{"compound": "NbTe2Br2", "space_group": "#2", "system": "+4.5% biaxial strain parallel to (001)", "method": "M06-HF", "calculated lowest direct band-gap energy E_dir [eV]": 6.023}
{"compound": "rubidium hydrosulfide", "space_group": "#11", "system": "-0.75% biaxial strain parallel to (010)", "method": "DFT-LDA", "calculated lowest direct band-gap energy E_dir [eV]": 2.974}
{"compound": "zirconium triselenide", "space_group": "#11", "system": "+1% [010] uniaxial strain", "method": "optB86b-vdW", "calculated lowest direct band-gap energy E_dir [eV]": 0.732}
{"compound": "germanium ditelluride", "space_group": "#152", "method": "B1WC", "calculated lowest direct band-gap energy E_dir [eV]": 0.999}
{"compound": "Ca-Hg-Pb compound Ca2HgPb", "space_group": "#225", "method": "HISS+SOC", "remark": "doubtful: the gap is so narrow that the bands may be crossed or inverted", "calculated lowest direct band-gap energy E_dir [eV]": 0.235}
{"compound": "AlPSnS", "space_group": "P3m1", "method": "optB88-vdW", "calculated lowest direct band-gap energy E_dir [eV]": 0.750}
{"compound": "barium aluminum lead oxide BaAl2PbO6", "space_group": "#148", "method": "DFT (PBEsol)", "calculated lowest direct band-gap energy E_dir [eV]": 2.851}
{"compound": "Sr2LuSbO6", "space_group": "C2/m", "system": "on the lattice of Sr2LuBiO6", "method": "HSE06 hybrid DFT", "calculated lowest direct band-gap energy E_dir [eV]": 4.988}
{"compound": "scheelite-type lanthanum arsenate", "method": "HSE06 hybrid DFT", "calculated lowest direct band-gap energy E_dir [eV]": 6.276}
{"compound": "3R-tungsten disulfide", "system": "shear strain of +6.75% between the [11-20] and [0001] directions", "method": "MS1", "calculated lowest direct band-gap energy E_dir [eV]": 1.974, "expt.": "unstrained WS2 (3R, R3m): smallest direct gap 2.06 eV (77 K, A exciton transition energy, exciton binding not added)"}
{"compound": "silicon phosphide", "space_group": "#164", "method": "HSE06+D3(BJ)", "calculated lowest direct band-gap energy E_dir [eV]": 2.673, "expt.": "SiP (Cmc21): band gap 1.71 eV"}
{"compound": "InAl2P2Sb", "space_group": "Cm", "method": "B1WC", "calculated lowest direct band-gap energy E_dir [eV]": 1.836}